r2SCAN run on LiScZrO4 in Pmn21 finished: formation energy = -3.4 eV per atom
r2SCAN run on SrCa2AsN in Pnma finished: density = 3.70 g/cm³, energy above competing phases = 17 meV/atom, cohesive energy = 3.94 eV/atom
r2SCAN run on LuZr2Si2 (lutetium zirconium silicide) in P4/mbm finished: formation energy = -0.8 eV per atom
r2SCAN+rVV10 run on K2Na2PdH4 (potassium sodium palladium hydride) in I4mm finished: volume = 18 Å³ per atom
HSE06 run on TlRe3Se5 (thallium rhenium selenide) in P-1 finished: calculated band gap = 0.8 eV
r2SCAN+rVV10 run on TaHf2As2Te2 in R-3m finished: net magnetic moment = 0.0 μB per atom
r2SCAN run on Ni2BO6C in P2/c finished: volume = 9 Å³ per atom
HSEsol run on Cs2SrCl4 (cesium strontium chloride) in I4/mmm finished: formation energy = -2.4 eV per atom
PBE run on PbAl2O4 (lead aluminum oxide) in P6_3 finished: volume = 16 Å³ per atom [experimental value: PbAl2O4 (P1): volume = 14.14 Å³/atom (diffraction)]
r2SCAN run on YNi8BeSi4 (yttrium nickel beryllium silicide) in I4/mcm finished: net magnetic moment = 0.0 μB per atom
r2SCAN+D4 run on GeAs in R3m finished: volume = 24 Å³ per atom
r2SCAN run on Cu4GeO8 in F-43m finished: formation energy = -0.8 eV per atom